| Crystal | Space group | expt. | Method | Result |
|---|---|---|---|---|
| YRh₃Ge₂ | P6/mmm | - | DFT-r2SCAN | Y 4d PDOS at EF (states/eV/Y atom) 0.33; Rh 4d PDOS at EF (states/eV/Rh atom) 0.22; Ge 4s PDOS at EF (states/eV/Ge atom) 0.027; Ge 4p PDOS at EF (states/eV/Ge atom) 0.18 |
| TbCo₉Si₄ | I4/mcm | - | DFT-r2SCAN | worst-axis ρ0λ 31.8 ×10⁻¹⁶ Ω m²; transport spin polarization 98 % |
| Co3Ir2 | C2/m | - | DFT-r2SCAN | N(EF) 1.07 per eV per atom |
| C₃H₁₀CdCl₂O₂S | Pna2₁ | volume 11.84 Å³/atom (150 K, diffraction) | r2SCAN+rVV10 | cell volume per atom 11.6 Å^3/atom |
| YPt3Al2 | P63/mmc | - | DFT-r2SCAN | 450 nm reflectance 43 %; 550 nm reflectance 41 %; 633 nm reflectance 51 %; 650 nm reflectance 53 % |
| C₁₄H₁₆N₆O₂ | Cc | - | r2SCAN+rVV10 | E_above_hull 278 meV atom⁻¹; energy of cohesion 4.79 eV/atom; D_calc 1.41 g/cm³ |
| CrMn₂NiN | P-4m2 | - | DFT-r2SCAN | dNN(Mn–N) 1.94 Å; dNN(Cr–N) 1.95 Å; dNN(Mn–Ni) 2.64 Å |
| LaPdAl3 | I4mm | - | DFT-r2SCAN | unscreened free-carrier plasma energy ħω_p 4.45 eV; lowest principal unscreened plasma frequency 4.05 eV; ħω of the lowest plasmon 13.20 eV; localized surface plasmon resonance quality factor −ε1/ε2 at 633 nm 0.36; solar absorptance of an opaque sample 40 %; T_lum (film thickness 10 nm) 27 % |